DFT results

SrGa$_2$S$_4$ in Fddd
functional: HSE06
cell volume per atom: 23.8 Å^3/atom

matlockite-type BiOBr
functional: optB88-vdW
computed bandgap energy: 2.17 eV
measured: band gap = 2.8 eV

portlandite (Ca(OH)$_2$)
functional: r2SCANh
cell volume per atom: 10.8 Å^3/atom
measured: volume = 10.84 Å³/atom (83 K, diffraction)

lime (CaO)
functional: MS2
remark: without LO-TO splitting
ω$_{max}$(Γ): 277 1/cm
measured: highest zone-centre phonon = 295 cm⁻¹ (infrared dielectric response)